Computed values

Crystal, Symmetry, Case, Method, Remark, Highest phonon wavenumber at q = 0 (without LO–TO splitting) [1/cm], lab value
rhombohedral SrMgSe₂, "R-3m, No. 166", (0001)-plane biaxial strain: -0.75%, PBEsol, without LO-TO splitting, 256, -
monoclinic Ti₅MoC₆, "C2/m, No. 12", -, GFN1-xTB (tight binding), without LO-TO splitting, 601, -
hexagonal Al₅C₃N, "P6₃/mmc, No. 194", "ε_[0001] = -2%, uniaxial", PBEsol, without LO-TO splitting, 874, "unstrained Al5C3N (P63mc): highest zone-centre phonon = 855 cm⁻¹ (powder, Raman backscattering)"
ZrTiO4, Cmmm, -0.75% uniaxial strain along [001], rigid-ion Morse (force field), without LO-TO splitting, 912, "unstrained ZrTiO4 (zirconium titanate, Zr/Ti disordered, Pbcn): highest zone-centre phonon = 790 cm⁻¹ (powder, Raman spectroscopy)"
monoclinic HgCdSnSe₂S₂, "C2, No. 5", -, PET-OMAD-S (machine-learned potential), without LO-TO splitting, 327, -
cubic BAl₃N₄, "P-43m, No. 215", -, PBE, without LO-TO splitting, 752, -
orthorhombic Fe₄Co₃Pd, "Cmmm, No. 65", -, PET-OMat-S (machine-learned potential), without LO-TO splitting, 261, -
SiO2, P6222, "+1% uniaxial strain along [0001], other dimensions held", CHGNet 0.3.0 (machine-learned potential), without LO-TO splitting, 1128, "unstrained SiO2 (rutile (stishovite), P42/mnm): highest zone-centre phonon = 967 cm⁻¹ (Raman scattering)"
monoclinic ordered W₀.₅Mo₀.₅Ge₀.₇₅Si₁.₂₅, "Pm, No. 6", -, PET-MAD-S 1.6 (machine-learned potential), without LO-TO splitting, 406, -
trigonal ordered Hg₀.₂₅Cd₀.₇₅S₀.₇₅Se₀.₂₅, "P3m1, No. 156", -, r2SCAN, without LO-TO splitting, 292, -
cubic ordered InAs₀.₇₅P₀.₂₅, "P-43m, No. 215", (001)-plane biaxial strain: +1.6%, PBE, "doubtful: differences from other cells or methods may come from unequal k-meshes, smearings or other settings; without LO-TO splitting", 274, -
rhombohedral ordered Mg₀.₅Hg₀.₅Se, "R3m, No. 160", -, SevenNet-l3i5 (machine-learned potential), without LO-TO splitting, 252, -